Calculated properties

crystal, symmetry, system, experiment, theory, remark, result
YTiO3, P63/mmc, on the lattice of YScO3, -, GGA-PBE, -, average nearest-neighbor distance ⟨dNN⟩ 2.101 Å; mean Ti-site bond distance (CN = 5) 2.056 Å
In2NP, "P3m1, trigonal", -, -, GGA-PBEsol, -, lowest optical-branch frequency at the BZ center (negative for an imaginary mode) 57.35 cm-1
cubic BiRb3, -, in the Cs3Bi lattice, -, GGA-PBEsol, doubtful, DOS near EF (about ±0.2 eV) 0.049 states/eV per atom
antimony(III) sulfide, -, atomically thin sheet, -, BLYP, -, E_vac − E_CBM 4.92 eV
InFe4Hf2As, "R-3m, rhombohedral", -, -, MACE-MPA-0 (machine-learned potential), -, average volume per atom 14.4 Å^3/atom
MnMgTe2, "Cm, monoclinic", +2.25% axial strain in the [001] direction, -, SevenNet-l3i5 (machine-learned potential), -, strain energy Es 2.687 meV atom⁻¹; uniaxial stress (tension positive) 1.131 GPa
Sn3GeO8, "I-42m, tetragonal", at 10 GPa, -, GGA-PBEsol, -, lattice parameter along the a axis 4.895 Å; c 10.37 Å; density ρ 7.443 g/cm^3; average nearest-neighbor distance ⟨dNN⟩ 1.921 Å; d_min(Sn–first shell) 2.002 Å; longest Sn bond length in the first coordination shell 2.156 Å
Al8NiCuMo2, "P4/mmm, tetragonal", (100) plane strained biaxially by -2.4%, -, r²SCAN, -, calculated energy band gap 0.00 eV
Pt4MoNbSi6, "Pm, monoclinic", -0.5% axial strain in the [010] direction, -, GGA-PBE, -, DOS near EF (about ±0.4 eV) 0.231 states/eV per atom; strain energy Es 0.233 meV atom⁻¹; uniaxial stress (tension positive) -0.972 GPa
ZnMgO2, "P4/mmm, tetragonal", +2% axial strain in the [100] direction, -, rigid-ion Morse (force field), -, average volume per atom 9.4 Å^3/atom
Tl4PbTe3, I4/mcm, "+2.25% biaxial strain in the (001) plane, other dimensions held", -, PET-MAD-S 1.6 (machine-learned potential), -, strain energy Es 6.735 meV atom⁻¹; mean in-plane stress σ∥ (positive = tensile) 1.355 GPa
Pb2SeTe, "P3m1, trigonal", -, "PbSe0.5Te0.5 (alloy, Fm-3m): band gap 0.3 eV (300 K, optical gap)", GGA-PBE, -, calculated energy band gap 1.12 eV
columbium, "Im-3m, cubic", (001) plane strained biaxially by -1%, -, GGA-PBEsol, -, DOS near EF (about ±0.2 eV) 1.472 states/eV per atom; mean carrier speed at the Fermi energy 5.742 10⁵ m/s; strain energy Es 2.721 meV atom⁻¹; mean in-plane stress σ∥ (positive = tensile) -2.435 GPa
MoZrCN, "P3m1, trigonal", -, -, SevenNet-l3i5 (machine-learned potential), -, lowest optical-branch frequency at the BZ center (negative for an imaginary mode) 96.77 cm-1
hafnium zirconate, "Pc, monoclinic", (100) plane strained biaxially by +1%, -, DFT-LDA, -, lattice parameter along the a axis 5.025 Å; cell parameter along the b axis 5.211 Å; c 5.273 Å; density ρ 8.139 g/cm^3; average nearest-neighbor distance ⟨dNN⟩ 2.067 Å; d_min(O–first shell) 2.030 Å
cadmium difluoride, -, "atomically thin sheet, uniaxially strained by +1.6% along a shortest lattice vector", -, GGA-PBE, without LO-TO splitting, ω_max(Γ) 304 cm-1